Computed values

Calculations on the (101) surface of KNaEuNbO5 [#129] (top layer a half-occupied layer of Na, then 2 O, from the bulk band edges) with r2SCAN yield an E_vac − E_VBM of 4.26 eV.

With r2SCAN, we obtain for the (110) surface of Ba2InSbO6 [#225] (top layer 2 O, then Ba2InSbO2, from the bulk band edges) an E_vac − E_VBM of 6.40 eV.

With r2SCAN, we obtain for the (101) surface of SrSnO3 [Imma] (ending in O over Sn2O2, from the bulk band edges) an E_vac − E_VBM of 6.05 eV. When SrSnO3 (Pnma) is measured, the ionisation energy is 8.024 eV (film, 11 nm, in situ UPS).

With HSE06, we obtain for the (10-14) surface of MnSn(BO3)2 [#148] (top layer O, then O and MnSnB2O2, from the bulk band edges) an E_vac − E_VBM of 7.44 eV.

With HSE06, we obtain for the (110) surface of C24H20BNa [I-42m] (ending in H over C, from the bulk band edges) an E_vac − E_VBM of 5.88 eV.

With HSE06, we obtain for the (110) surface of Cs2HfI6 [Fm-3m] (ending in half a plane of I over Cs2HfI2, from the bulk band edges) an E_vac − E_VBM of 6.49 eV.

Calculations on the (010) surface of In2SiS3 [P-1] (ending in In over InS2, from the bulk band edges) with HSE06 yield an E_vac − E_VBM of 4.82 eV.

Calculations on the (001) surface of K2RuCl6 [#12] (top layer KCl2, then Cl, from the bulk band edges) with HSE06 yield an E_vac − E_VBM of 6.88 eV.

With HSE06, we obtain for the (001) surface of Ba2Al6O11 [#58] (top layer 2 O (out of AlO4), then 2 Al, from the bulk band edges) an E_vac − E_VBM of 7.21 eV.

With HSE06, we obtain for the (110) surface of Ba2FeTaO6 [#225] (top layer a half-occupied layer of O, then Ba2FeTaO2, from the bulk band edges) an E_vac − E_VBM of 7.13 eV.

Calculations on the (011) surface of YCuS2 [P212121] (ending in Cu over S, from the bulk band edges) with HSE06 yield an E_vac − E_VBM of 6.04 eV.

Calculations on the (110) surface of SrCu2O3 [Cmmm] (ending in half a plane of Sr over O, from the bulk band edges) with r2SCAN yield an E_vac − E_VBM of 3.40 eV.

With HSE06, we obtain for the (10-1) surface of La2GaN3 [C2/c] (ending in LaGa over LaN2, from the bulk band edges) an E_vac − E_VBM of 3.68 eV.

With HSE06, we obtain for the (010) surface of Sc7V9O24 [P1] (ending in O over VO, from the bulk band edges) an E_vac − E_VBM of 4.83 eV.

Calculations on the (100) surface of NiV2O6 [#15] (top layer 2 O, then V and O, from the bulk band edges) with HSE06 yield an E_vac − E_VBM of 9.98 eV.

Calculations on the (001) surface of ordered Mg0.5Cd0.5Te [#122] (top layer Mg (out of MgCd), then 2 Te, from the bulk band edges) with r2SCAN+rVV10 yield an E_vac − E_VBM of 6.79 eV.